{"compound": "intermetallic CoIrIn2", "space_group": "Fm-3m", "method": "PBEsol", "largest atomic moment [μB]": 1.00, "magnetisation [T]": 0.00, "size of the spin polarisation at Fermi level [%]": 0.0, "lead of parallel spins over the best other order [meV per magnetic atom]": -42}
{"compound": "gadolinium iridium hydride GdIrH2", "space_group": "P63/mmc", "method": "r²SCAN", "remark": "the magnetic order is undecided", "largest atomic moment [μB]": 6.89, "magnetisation [T]": 1.51, "size of the spin polarisation at Fermi level [%]": 57, "lead of parallel spins over the best other order [meV per magnetic atom]": 0.0}
{"compound": "cesium chromium hydride CsCrH3", "space_group": "I4/mcm", "method": "r2SCAN+rVV10", "largest atomic moment [μB]": 2.78, "magnetisation [T]": 0.00, "lead of parallel spins over the best other order [meV per magnetic atom]": -56}
{"compound": "titanium gold oxide Ti3AuO", "space_group": "Pm-3m", "method": "r²SCAN", "largest atomic moment [μB]": 0.40, "magnetisation [T]": 0.32, "size of the spin polarisation at Fermi level [%]": 56, "lead of parallel spins over the best other order [meV per magnetic atom]": 16}
{"compound": "scandium iron gallium silicide ScFeGa4Si", "space_group": "P4/mmm", "method": "r²SCAN", "largest atomic moment [μB]": 1.73, "magnetisation [T]": 0.00, "size of the spin polarisation at Fermi level [%]": 0.0, "lead of parallel spins over the best other order [meV per magnetic atom]": -101}
{"compound": "Ca3GeN", "space_group": "Pm-3m", "method": "r²SCAN", "remark": "the magnetic order is undecided", "largest atomic moment [μB]": 0.30, "magnetisation [T]": 0.06, "size of the spin polarisation at Fermi level [%]": 44, "lead of parallel spins over the best other order [meV per magnetic atom]": 2}
{"compound": "lithium nickel manganese oxide Li3NiMnO5", "space_group": "C2/m", "method": "r2SCAN+U", "largest atomic moment [μB]": 2.61, "magnetisation [T]": 0.00, "lead of parallel spins over the best other order [meV per magnetic atom]": -15}
{"compound": "Ti2O3F", "space_group": "Amm2", "method": "r2SCAN+rVV10", "largest atomic moment [μB]": 0.49, "magnetisation [T]": 0.18, "size of the spin polarisation at Fermi level [%]": 100, "lead of parallel spins over the best other order [meV per magnetic atom]": 17}
{"compound": "LaNi3Pt2", "space_group": "Cmmm", "method": "r²SCAN", "largest atomic moment [μB]": 0.62, "magnetisation [T]": 0.20, "size of the spin polarisation at Fermi level [%]": 49, "lead of parallel spins over the best other order [meV per magnetic atom]": 22}
{"compound": "strontium osmium oxide SrOs2O6", "space_group": "C2/m", "method": "r²SCAN", "largest atomic moment [μB]": 0.82, "magnetisation [T]": 0.00, "lead of parallel spins over the best other order [meV per magnetic atom]": -160}
{"compound": "technetium aluminum germanide Tc2Al2Ge", "space_group": "P3m1", "method": "r²SCAN", "largest atomic moment [μB]": 0.55, "magnetisation [T]": 0.18, "size of the spin polarisation at Fermi level [%]": 14, "lead of parallel spins over the best other order [meV per magnetic atom]": 13.2}
{"compound": "Ni3MnO4", "space_group": "I4/mmm", "method": "r2SCAN+U", "largest atomic moment [μB]": 4.16, "magnetisation [T]": 0.00, "lead of parallel spins over the best other order [meV per magnetic atom]": -87}
{"compound": "intermetallic Ti3Nb2Mo", "space_group": "P3m1", "method": "r²SCAN", "remark": "the magnetic order is undecided", "largest atomic moment [μB]": 0.28, "magnetisation [T]": 0.04, "size of the spin polarisation at Fermi level [%]": 12, "lead of parallel spins over the best other order [meV per magnetic atom]": 1}
{"compound": "zirconium chloride ZrCl3", "space_group": "P-1", "method": "r2SCAN+D4", "largest atomic moment [μB]": 0.49, "magnetisation [T]": 0.00, "lead of parallel spins over the best other order [meV per magnetic atom]": -6}
{"compound": "lithium zirconium telluride LiZr2Te3", "space_group": "R3m", "method": "r²SCAN", "remark": "the magnetic order is undecided", "largest atomic moment [μB]": 0.13, "magnetisation [T]": 0.02, "size of the spin polarisation at Fermi level [%]": 35, "lead of parallel spins over the best other order [meV per magnetic atom]": 2.8}
{"compound": "Cr2GeSe4", "space_group": "C2/m", "method": "r2SCAN+rVV10", "largest atomic moment [μB]": 2.95, "magnetisation [T]": 0.47, "lead of parallel spins over the best other order [meV per magnetic atom]": 6}
{"compound": "sodium osmium oxide NaOs3O9", "space_group": "P-3m1", "method": "r²SCAN", "largest atomic moment [μB]": 0.38, "magnetisation [T]": 0.00, "size of the spin polarisation at Fermi level [%]": 0.0, "lead of parallel spins over the best other order [meV per magnetic atom]": -12}
{"compound": "vanadium manganese germanide VMnGe", "space_group": "Pnma", "method": "r²SCAN", "largest atomic moment [μB]": 3.23, "magnetisation [T]": 0.55, "size of the spin polarisation at Fermi level [%]": 67}
{"compound": "intermetallic Ti4Nb11Cu", "space_group": "P-43m", "method": "r²SCAN", "remark": "the magnetic order is undecided", "largest atomic moment [μB]": 0.35, "magnetisation [T]": 0.10, "size of the spin polarisation at Fermi level [%]": 6, "lead of parallel spins over the best other order [meV per magnetic atom]": -1}
{"compound": "MoRuGe", "space_group": "Pnma", "method": "r²SCAN", "largest atomic moment [μB]": 0.86, "magnetisation [T]": 0.00, "size of the spin polarisation at Fermi level [%]": 0.0, "lead of parallel spins over the best other order [meV per magnetic atom]": -25}
{"compound": "intermetallic Lu2IrPt", "space_group": "P4/mmm", "method": "r²SCAN", "remark": "the magnetic order is undecided", "largest atomic moment [μB]": 0.16, "magnetisation [T]": 0.00, "size of the spin polarisation at Fermi level [%]": 0.0, "lead of parallel spins over the best other order [meV per magnetic atom]": 0.0}
{"compound": "Sr2Rh3Ir", "space_group": "R-3m", "method": "r²SCAN", "remark": "the magnetic order is undecided", "largest atomic moment [μB]": 0.35, "magnetisation [T]": 0.09, "size of the spin polarisation at Fermi level [%]": 19, "lead of parallel spins over the best other order [meV per magnetic atom]": 3}
{"compound": "sodium zirconium nitride Na3ZrN2", "space_group": "P-3m1", "method": "r²SCAN", "remark": "the magnetic order is undecided", "largest atomic moment [μB]": 0.06, "magnetisation [T]": 0.01, "size of the spin polarisation at Fermi level [%]": 17, "lead of parallel spins over the best other order [meV per magnetic atom]": 0.0}
{"compound": "barium gold germanide BaAuGe", "space_group": "P63/mmc", "method": "r²SCAN", "remark": "the magnetic order is undecided", "largest atomic moment [μB]": 0.04, "magnetisation [T]": 0.02, "size of the spin polarisation at Fermi level [%]": 18}
{"compound": "Mn2AlB4", "space_group": "Immm", "method": "r²SCAN", "largest atomic moment [μB]": 2.35, "magnetisation [T]": 0.00, "size of the spin polarisation at Fermi level [%]": 0.0, "lead of parallel spins over the best other order [meV per magnetic atom]": -33.2}
{"compound": "Al4Ba4Si4H3", "space_group": "P3m1", "method": "r²SCAN", "largest atomic moment [μB]": 0.07, "magnetisation [T]": 0.03, "size of the spin polarisation at Fermi level [%]": 38}
{"compound": "L10 FePt", "space_group": "P4/mmm", "method": "r²SCAN", "largest atomic moment [μB]": 3.29, "magnetisation [T]": 1.49, "size of the spin polarisation at Fermi level [%]": 56, "lead of parallel spins over the best other order [meV per magnetic atom]": 24, "lab value": "ordered moment = 2.8 μB (for Fe, by neutron diffraction, on a bulk sample), net moment = 1.7 μB/atom"}
{"compound": "BaCrSe2", "space_group": "Pmmn", "method": "r²SCAN", "remark": "the magnetic order is undecided", "largest atomic moment [μB]": 3.49, "magnetisation [T]": 0.42, "size of the spin polarisation at Fermi level [%]": 100, "lead of parallel spins over the best other order [meV per magnetic atom]": 1}
{"compound": "scandium mercury carbide Sc2HgC", "space_group": "R-3m", "method": "PBEsol", "largest atomic moment [μB]": 0.03, "magnetisation [T]": 0.03, "size of the spin polarisation at Fermi level [%]": 20}
{"compound": "KLi2Ru2P2", "space_group": "I4/mmm", "method": "r2SCAN+rVV10", "largest atomic moment [μB]": 0.06, "magnetisation [T]": 0.06, "size of the spin polarisation at Fermi level [%]": 48}
{"compound": "CeReN3", "space_group": "Pm-3m", "method": "r²SCAN", "remark": "the magnetic order is undecided", "largest atomic moment [μB]": 0.81, "magnetisation [T]": 0.00, "size of the spin polarisation at Fermi level [%]": 0.0}
{"compound": "rubidium gallium chromium iodide Rb2GaCrI6", "space_group": "P-1", "method": "r²SCAN", "largest atomic moment [μB]": 3.24, "magnetisation [T]": 0.00, "lead of parallel spins over the best other order [meV per magnetic atom]": -27}